DFT results

Within PBEsol, rhombohedral TlGa3Al3Sb7 [R3m] is found to have an energy of formation of -0.05 eV/atom.
cubic HfNbF6 [Fm-3m] was studied in r²SCAN, where its density of states within about 0.2 eV of the Fermi level equals 1.345 states/eV per atom.
Within rMS-RPBEl, tetragonal Pt2Si (uniaxial strain ε = +1% along [110]) is found to have a density of states within about 0.2 eV of the Fermi level of 0.261 states/eV per atom, a mean Fermi velocity of 9.888 10⁵ m/s, an energy relative to the unstrained cell of 1.730 meV/atom and a uniaxial stress, positive in tension of 3.364 GPa.
Within PBEsol, rhombohedral Cs2K2HgSb2 [R-3m] is found to have a hole mass (harmonic mean over directions) of 1.101 m_e, a shear modulus (Hill average) of 4.26 GPa, a Young's modulus (Hill average) of 11.42 GPa, an elastic constant C11 of 18.71 GPa and an elastic constant C12 of 6.56 GPa.
Within r2SCAN+SOC, tetragonal Rh3Ni3Ru2Al8 [P4/mmm] ((001) biaxial strain, ε = -0.5%) is found to have a computed band gap of 0.00 eV.
In the lab, C5H10N10O2 (P-1) at ambient pressure shows a volume of 10.41 Å³/atom (100 K, diffraction). Within r2SCAN+D3(BJ), triclinic C5H10N10O2 [P-1] (external pressure of 1 GPa) is found to have a volume of 9.4 Å³/atom.
Within WC, tetragonal SrPbW2S8 [I-4] is found to have a computed band gap of 1.09 eV.
MgScAl6 [P4/mmm] (+1% biaxial strain in the (001) plane) was studied in MS-B86bl (remark: doubtful), where its energy relative to the unstrained cell equals 2.575 meV/atom.